DFT results

compound & space group & system & theory & result & measured \\
\hline
zinc sulfide & R3m & +3% (0001) biaxial strain & Stillinger-Weber (force field) & lowest optical phonon at the zone centre (negative if imaginary) 60.80 cm⁻¹ & - \\
HfNbW2N4 & P3m1 & - & GGA-PBEsol & volume 10 Å³ per atom & - \\
dicalcium cuprate & Immm & uniaxial strain ∥ [100]: -2% & GGA-PBEsol & volume 12 Å³ per atom & unstrained Ca2CuO3 (Immm): volume 12.56 Å³/atom (diffraction) \\
CaBi2S4 & C2/m & - & GGA-PBEsol & formation energy -0.9 eV per atom & - \\